When ZrPbO$_{4}$ [P2/c] is calculated with G0W0@r2SCAN (with r2SCAN's spin-orbit coupling added), the calculated direct bandgap E$_{g}$,dir (G0W0 with SOC) is 3.58 eV and the lowest direct bandgap relative to the fundamental bandgap (one-shot GW with spin-orbit interaction) is 0.17 eV.
Experimentally, SnO2 (P42/mnm) has a volume of 11.92 Å³/atom (diffraction). We ran r2SCANh on rutile SnO$_{2}$ [P4$_{2}$/mnm] and found that its volume is 12 Å³/atom.
We ran r2SCAN+rVV10 on ordered CdSe$_{0.2}$S$_{0.8}$ [I$\bar{4}$] and found that its formation energy per atom is -0.8 eV/atom.
When BiSnIn [I4$_{1}$md] is calculated with r2SCAN+rVV10, from the optical spectrum, the ω$_{p}$,intra is 1.75 eV.